Computed values

1. PbZn4Te5 (lead zinc telluride) (space group R-3m, No. 166): HSE06 (remark: doubtful) DOS near E_F (about ±0.2 eV) 0.166 states/eV per atom
2. CdAuSb (cadmium gold antimonide) (space group P63mc, No. 186): LDA DOS near E_F (about ±0.2 eV) 0.369 states/eV per atom
3. Au5Zn4Ge (gold zinc germanide) (space group P4/mmm, No. 123): LAK DOS near E_F (about ±0.2 eV) 0.206 states/eV per atom
4. intermetallic TiRhCoZn (space group F-43m, No. 216): LDA DOS near E_F (about ±0.2 eV) 0.210 states/eV per atom, mean carrier speed at the Fermi energy 3.678 10⁵ m/s
5. Pd5Ag2Se (palladium silver selenide) (space group I4mm, No. 107): PBEsol DOS near E_F (about ±0.2 eV) 0.477 states/eV per atom, VRH shear modulus G 28.30 GPa, isotropic Young's modulus in the Voigt–Reuss–Hill (VRH) scheme 79.69 GPa, second-order elastic constant C11 148.9 GPa, second-order elastic constant C12 139.9 GPa, second-order elastic constant C13 125.0 GPa
6. Nb3Mn (space group P4/nmm): PBEsol+SOC (remark: not the ground state) DOS near E_F (about ±0.2 eV) 1.504 states/eV per atom, largest local spin magnetic moment μ_spin 2.716 μB, max. abs. orbital moment on a single atom 0.011 μB
7. rutile-type CuF2 (space group P42/mnm, No. 136): LDA (remark: not the ground state) DOS near E_F (about ±0.2 eV) 1.029 states/eV per atom, largest local spin magnetic moment μ_spin 0.000 μB [experimental value: CuF2 (monoclinic distorted rutile, P21/c): ordered moment 0.75 μB (for Cu, neutron powder diffraction)]
8. AlIn2P2As (space group I4/mmm, No. 139): optB88-vdW DOS near E_F (about ±0.2 eV) 0.482 states/eV per atom
9. SiAs (space group Pnnm, No. 58), under an applied pressure of 8 GPa: TM DOS near E_F (about ±0.2 eV) 0.247 states/eV per atom
10. Ca2FePbO6 (calcium iron lead oxide) (space group I4/m, No. 87): LDA+SOC (remark: not the ground state) DOS near E_F (about ±0.2 eV) 0.546 states/eV per atom, largest local spin magnetic moment μ_spin 1.835 μB, max. abs. orbital moment on a single atom 0.072 μB
11. SnNiRhLaSb (space group P4/nmm, No. 129), -2% (100) biaxial strain: BEEF-vdW DOS near E_F (about ±0.2 eV) 0.710 states/eV per atom, strain energy 9.873 meV per atom, mean in-plane stress σ_∥ (positive = tensile) -3.789 GPa
12. AgSn2InTe4 (silver tin indium telluride) (space group P2/m, No. 10), +1.5% (100) biaxial strain: r²SCAN DOS near E_F (about ±0.2 eV) 0.379 states/eV per atom, strain energy 2.430 meV per atom, mean in-plane stress σ_∥ (positive = tensile) 0.927 GPa
13. Heusler InAg2Gd, under +6.75% shear between [110] and [001]: HISS DOS near E_F (about ±0.2 eV) 0.269 states/eV per atom, spin polarization ratio near the Fermi energy -12.31 %, largest local spin magnetic moment μ_spin 7.108 μB
14. intermetallic LaCdIn2Al4 (space group P4/mmm, No. 123), +3% axial strain along [110] at fixed cross-section: r²SCAN DOS near E_F (about ±0.2 eV) 0.347 states/eV per atom, strain energy 4.522 meV per atom, σ (uniaxial, tension positive) 2.022 GPa
15. intermetallic Nb5Ag3 (space group Cmm2, No. 35): r2SCAN+SOC DOS near E_F (about ±0.2 eV) 0.785 states/eV per atom
16. intermetallic Sr2Pd3AuBi4 (space group P-4m2, No. 115): HISS DOS near E_F (about ±0.2 eV) 0.372 states/eV per atom